Q: What does vdW-DF-cx give for rutile GeO2 (P42/mnm) (at 9 GPa)?
A: The volume per atom is 9.4 Å^3/atom.
In the lab, GeO2 (P42/mnm) at ambient pressure shows a volume of 9.23 Å³/atom (diffraction).

Task: estimate the Tersoff (force field) result for Ge$_{5}$Si$_{3}$ (R3m) (uniaxial [0001] strain of +2.25%).
Answer: volume per atom 21.9 Å^3/atom